DFT results

Q: What does DFT (r2SCAN) give for MgIn2O4 (magnesium indium oxide) [P4122]?
A: The enthalpy of formation is -2.1 eV per atom.

Task: estimate the r2SCAN+rVV10 result for AgCuIn2Te4 [I-4].
Answer: enthalpy of formation -0.3 eV per atom

Task: estimate the DFT (r2SCAN) result for Ag2GaBSe4 [I-4].
Answer: enthalpy of formation -0.3 eV per atom

Task: estimate the DFT (r2SCAN) result for LuAlO3 (LuAP) [R-3c].
Answer: enthalpy of formation -3.6 eV per atom

Experimentally, Mg3P2 (Ia-3) has a formation enthalpy of -464.42 kJ/mol, or -0.96269 eV/atom (298 K).
Q: What does DFT (r2SCAN) give for anti-bixbyite magnesium phosphide?
A: The enthalpy of formation is -0.8 eV per atom.

Q: What does r2SCAN+U give for SrNiTeO6 [P312]?
A: The enthalpy of formation is -1.7 eV per atom.

Q: What does r2SCAN+rVV10 give for CuSb2F12 (copper(II) hexafluoroantimonate) [P-1]?
A: The enthalpy of formation is -2.4 eV per atom.

Task: estimate the DFT (r2SCAN) result for V5S6 [P-31c].
Answer: enthalpy of formation -1.3 eV per atom

Q: What does DFT (r2SCAN) give for MnInCr4Se8 [F-43m]?
A: The enthalpy of formation is -0.8 eV per atom.

Q: What does r2SCAN+rVV10 give for AgTe3 [Im-3m]?
A: The enthalpy of formation is 0.0 eV per atom.

Task: estimate the DFT (r2SCAN) result for HgCd5O6 [C2/m].
Answer: enthalpy of formation -1.1 eV per atom

Task: estimate the DFT (r2SCAN) result for AgRhSnS4 [Imma].
Answer: enthalpy of formation -0.5 eV per atom

Q: What does DFT (r2SCAN) give for CaMg5S6 [C2/m]?
A: The enthalpy of formation is -1.8 eV per atom.

Measurements on BN (P63/mmc) find a formation enthalpy of -60.2 kcal/mol, or -1.31 eV/atom (hexagonal, 298 K, fluorine combustion calorimetry).
Task: estimate the r2SCAN+rVV10 result for hexagonal boron nitride.
Answer: enthalpy of formation -1.4 eV per atom

Task: estimate the DFT (r2SCAN) result for LaSi3N5 [P212121].
Answer: enthalpy of formation -1.5 eV per atom

In the lab, Y2Ti2O7 (Fd-3m) shows a formation enthalpy of -3870 kJ/mol (powder, 298.15 K, oxide melt solution calorimetry).
Q: What does DFT (r2SCAN) give for Y2Ti2O7 (yttrium dititanate) [C2/m]?
A: The enthalpy of formation is -3.6 eV per atom.

Q: What does r2SCAN+U give for Ruddlesden-Popper La2CoO4 [I4/mmm]?
A: The enthalpy of formation is -3.0 eV per atom.

Task: estimate the DFT (r2SCAN) result for spinel mercury indium sulfide.
Answer: enthalpy of formation -0.6 eV per atom

Q: What does DFT (r2SCAN) give for Ca2In2O5 [Ima2]?
A: The enthalpy of formation is -2.4 eV per atom.

Task: estimate the DFT (r2SCAN) result for NdEr3S6 [P21/m].
Answer: enthalpy of formation -2.4 eV per atom

Task: estimate the r2SCAN+U result for Sr3Ni2O5 [Immm].
Answer: enthalpy of formation -2.2 eV per atom

Experiment gives K2Si4O9 (phase not stated) a formation enthalpy of -1035 kcal/mol (298 K, crystalline, from the elements).
Q: What does DFT (r2SCAN) give for K2Si4O9 [P63/m]?
A: The enthalpy of formation is -2.9 eV per atom.

Task: estimate the r2SCAN+rVV10 result for Sb4O5Br2 [P21/c].
Answer: enthalpy of formation -1.3 eV per atom

Task: estimate the DFT (r2SCAN) result for Y3GeO7 [C2221].
Answer: enthalpy of formation -3.1 eV per atom

Q: What does DFT (r2SCAN) give for ordered Sr0.5Ca0.5N [C2/m]?
A: The enthalpy of formation is -0.8 eV per atom.

Q: What does DFT (r2SCAN) give for AgMnO4 (silver permanganate) [P21/c]?
A: The enthalpy of formation is -1.0 eV per atom.

Task: estimate the DFT (r2SCAN) result for HgBeSe2 [Pna21].
Answer: enthalpy of formation -0.6 eV per atom

Task: estimate the r2SCAN+rVV10 result for Eu2PBr [R-3m].
Answer: enthalpy of formation -1.8 eV per atom

Q: What does r2SCAN+U give for MnGaRhO6 [P42nm]?
A: The enthalpy of formation is -1.5 eV per atom.

Q: What does DFT (r2SCAN) give for Ba2CaReO6 [P-1]?
A: The enthalpy of formation is -2.8 eV per atom.

Task: estimate the DFT (r2SCAN) result for GeNb(PO4)3 [R3c].
Answer: enthalpy of formation -2.4 eV per atom

Q: What does DFT (r2SCAN) give for pyrite-type rhodium diselenide [Pa-3]?
A: The enthalpy of formation is -0.5 eV per atom.